Simulation summary

## ordered Hg$_{0.375}$Zn$_{0.625}$S$_{0.625}$Se$_{0.375}$ (P3m1), -1.2% isotropic strain within the (0001) plane
r2SCAN results
remark: without LO-TO splitting
top optical phonon: 334 cm⁻¹

## TaPt2 (I4/mmm)
GAM results
remark: without LO-TO splitting
top optical phonon: 175 cm⁻¹

## ilmenite CdSnO$_3$ (R-3)
PBEsol results
remark: without LO-TO splitting
top optical phonon: 596 cm⁻¹

## tetragonal SrWO$_4$, uniaxial strain ε = -0.8% along [110]
r2SCAN results
remark: without LO-TO splitting
top optical phonon: 934 cm⁻¹
measured: unstrained SrWO4 (I41/a): highest zone-centre phonon 921 cm⁻¹ (room-temperature Raman scattering)

## Ca2MgNBi (P4/mmm)
LDA results
remark: without LO-TO splitting
top optical phonon: 434 cm⁻¹

## H$_2$SO$_4$ (C2/c), under 6 GPa pressure
rVV10 results
remark: without LO-TO splitting
top optical phonon: 2910 cm⁻¹

## ordered GaP$_{0.4}$As$_{0.4}$Sb$_{0.2}$ (R3m), +0.5% isotropic strain within the (10-10) plane
r2SCAN results
remark: without LO-TO splitting
top optical phonon: 364 cm⁻¹

## CdInGaSe$_2$Te$_2$ (C2), under 3 GPa pressure
PBEsol results
remark: without LO-TO splitting
top optical phonon: 245 cm⁻¹

## ordered Zn$_{0.5}$Cd$_{0.5}$P$_2$ (Pc), sheared by +1.5% between the [010] and [001] axes
PBEsol results
remark: without LO-TO splitting
top optical phonon: 464 cm⁻¹

## SnNI (P4/nmm)
optB88-vdW results
remark: without LO-TO splitting
top optical phonon: 576 cm⁻¹

## Cd$_6$SeS$_5$ (P-62m)
PBEsol results
remark: without LO-TO splitting
top optical phonon: 249 cm⁻¹

## NaBaAgSnS4 (I-4), at 3 GPa
r2SCAN results
remark: without LO-TO splitting
top optical phonon: 367 cm⁻¹

## rhombohedral Bi (R-3m)
HSE12 results
remark: without LO-TO splitting
top optical phonon: 121 cm⁻¹
measured: highest zone-centre phonon 90 cm⁻¹ (rhombohedral, single crystal, 300 K, Raman scattering)

## ordered SnS$_{0.25}$Te$_{0.75}$ (R-3m), uniaxial strain ε = +1% along [11-20]
PET-OMAD-S (machine-learned potential) results
remark: without LO-TO splitting
top optical phonon: 179 cm⁻¹

## ordered Cd$_{0.4}$Hg$_{0.4}$Zn$_{0.2}$S (I-4m2)
PBEsol results
remark: without LO-TO splitting
top optical phonon: 291 cm⁻¹

## V$_4$PtZn (P4/mmm)
PET-OMat-S (machine-learned potential) results
remark: without LO-TO splitting
top optical phonon: 291 cm⁻¹

## AlB$_2$N$_2$P (P3m1)
rVV10 results
remark: without LO-TO splitting
top optical phonon: 996 cm⁻¹

## Nb$_3$W$_2$Mo (P2/m)
PET-OMat-S (machine-learned potential) results
remark: without LO-TO splitting
top optical phonon: 232 cm⁻¹

## SnHfO$_4$ (Pmmm), in the SnGeO$_4$ lattice
PBEsol results
remark: without LO-TO splitting
top optical phonon: 932 cm⁻¹

## InGa$_2$P$_2$As (I-4m2), under 2 GPa pressure
r2SCAN results
remark: without LO-TO splitting
top optical phonon: 366 cm⁻¹

## ordered In$_{0.75}$Ga$_{0.25}$Se$_{0.5}$S$_{0.5}$ (R3m), +3% strain along the [11-20] axis, no transverse cell relaxation
r2SCAN+D3(BJ) results
remark: without LO-TO splitting
top optical phonon: 282 cm⁻¹

## gamma-TiCu (P4/nmm), +1.5% shear strain between [100] and [001]
PET-OMAD-S (machine-learned potential) results
remark: without LO-TO splitting
top optical phonon: 304 cm⁻¹

## SiSe$_2$ (Ibam)
rVV10 results
remark: doubtful: it relaxed to a cell whose proportions differ from the given one's by over 8%; without LO-TO splitting
top optical phonon: 467 cm⁻¹
measured: highest zone-centre phonon 515 cm⁻¹ (bulk chain structure of edge-sharing tetrahedra, Raman)

## Bi2Ti4O11 (C2/m), +2% biaxial strain in the (001) plane, other dimensions held
PET-OMat-S (machine-learned potential) results
remark: without LO-TO splitting
top optical phonon: 828 cm⁻¹